r²SCAN+rVV10 gives Au2(O2)F6 [P-1] a theoretical Eg of 0.80 eV.

DFT (r2SCAN) gives a (101) slab of Cu₄Co₅Se₈ [P4/mmm] a work function Φ of 5.41 eV.

DFT (r2SCAN) gives BaInNb₂N₅ [P2₁2₁2₁] a density of 5.27 g/cc, a formation energy ΔEcp relative to the most competing phases of 79 meV per atom and a cohesive energy Ec of 5.46 eV atom⁻¹.

r²SCAN+rVV10 predicts that K₃P₁₁ [Pbcn] has a density of 2.05 g/cc, a formation energy ΔEcp relative to the most competing phases of -4 meV per atom and a cohesive energy Ec of 3.36 eV atom⁻¹.

DFT (r2SCAN) predicts that a (4-1-32) slab of Fe₆TeO₁₂ [R-3] (remark: perhaps lowered by a distortion) has a specific surface energy of 0.99 J m⁻².

AMSET (on r²SCAN's bands) gives Cu₁₀In₄Ga₅AlS₂₀ [I-4] an electron drift mobility in the PV cell of 614.4 cm2/V·s and a hole mobility μp in the solar cell of 35.2 cm2/V·s.

r²SCAN+rVV10 gives RuNb2O7 [Pnna] a volume per atom of 11.5 A^3/atom.

r²SCAN+rVV10 gives Zn3Sn3P4 [P-1] a volume per atom of 23.4 A^3/atom.

DFT (r2SCAN) gives CrGa₄Ge [C2/m] a maximum local magnetic moment of 1.82 μB, a magnetisation μ0M of 0.00 T, an absolute spin polarisation at the Fermi level of 0.00 % and an energy by which FM order is favored over the best competing order of -14 meV per magnetic atom.

r²SCAN+U predicts that Ni₂PdF₆ [P4₂/mnm] has a rigidity modulus of 29 GPa and a Young's modulus of elasticity of 81 GPa.

DFT (r2SCAN) gives Th2MoOs3 [R-3m] an enthalpy of formation of -0.23 eV atom⁻¹.

DFT (r2SCAN) predicts that FeAl [P2₁/m] has a spin-spiral energy gain over the lowest collinear state of 0.0 meV per magnetic atom, a spin rotation per unit length along the spiral propagation direction of 0 ° per nm, a deviation from collinearity of the nearest mutually rotated spins in the spin spiral of 0.00 ° and a portion of the energy cost of twisting the magnetic order offset by frustrated couplings of 25 %.

DFT (r2SCAN) predicts that Co₂Ni₃ [I4/mmm] has an enthalpy of formation of -0.01 eV atom⁻¹.

hybrid DFT (HSE06) gives ZnCoO2 [I-42d] a HSE06 mean altermagnetic band splitting of 0.009 eV.

DFT (r2SCAN) gives TiTa3N6 [P21/c] a theoretical Eg of 0.00 eV.

DFT (r2SCAN) predicts that Co2TiGa [I4/mmm] has an enthalpy of formation of -0.51 eV atom⁻¹. In the lab, Co2TiGa (Fm-3m) shows a formation enthalpy of -216.8 kJ/mol (powder, 298 K, high-temperature direct synthesis calorimetry).